Compound  Symmetry  System  Functional  Remark  Result  expt.
InGaAl₆As₈ (indium gallium aluminum arsenide)  P1  -  hybrid DFT (HSE06)  doubtful: it includes the strain energy of another functional's geometry  mixing enthalpy with respect to Cc GaAl₃As₄ and Cc InAl₃As₄ 1.708 meV atom⁻¹  -
MgCdZnO₃ (magnesium cadmium zinc oxide)  P3m1  In_Zn center, 1 out of 4  DFT-PBEsol  -  cell length a 3.128 Å; length of lattice vector c 7.854 Å; mean distance between the dopant and its 6 nearest neighbours 2.198 Å; change in average atomic volume 3.844 %  -
Ba2ZrTiO6  Fm-3m  -  MACE-MPA-0 (machine-learned potential)  -  volume 14.2 Å3/atom  -
1T-hafnium diselenide  -  2D form, 2-layer  LDA (VWN)  -  calculated band gap 0.29 eV  bulk HfSe2 (P-3m1): band gap 1.1 eV
Ta₂PdSe₆ (tantalum palladium selenide)  C2/m  -  rev-vdW-DF2  -  DOS within ~0.2 eV of EF 0.158 states/eV per atom  -
ordered GaTe₀.₅Se₀.₅  R3m  Sn_Ga center (next to 1 Ga and 3 Se), 1 out of 14  DFT (LDA)  doubtful: it includes the strain energy of another functional's geometry  substitutional energy 1.08 eV  -
CdHgTe2  R3m  (11-20) surface, 7.0 Å film  DFT (r2SCAN)  -  nearest-neighbor distance averaged over all atoms 2.793 Å; slab thickness between the outermost nuclei 5.056 Å; shortest nearest-neighbor distance 2.775 Å  -
NbSiAs  P4/nmm  (100) surface, 8.7 Å film  DFT (r2SCAN)  -  work function 4.57 eV  -
rock-salt ytterbium monotelluride(001)  -  12.5 Å thick film  DFT (r2SCAN)  -  γ_surf 0.42 J/m²  -
ordered MoSe₁.₅Te₀.₅  P3m1  Va_Mo⁰ center (next to 3 Se and 3 Te), cell size N_atoms = 24  DFT-PBE  doubtful: the moment doesn't fit the electron count, so bands are partly filled on this k-mesh  net spin magnetic moment per cell 0.700 Bohr magnetons; highest spin moment of any atom 0.054 Bohr magnetons  -
cesium strontium bromide (CsSrBr₃)  Pnma  -  DFT-PBEsol  -  formation energy -2.15 eV atom⁻¹  -
ZrPtS2Te2  Pm  -  DFT-PBE  doubtful: it includes the strain energy of another functional's geometry  formation energy -0.72 eV atom⁻¹  -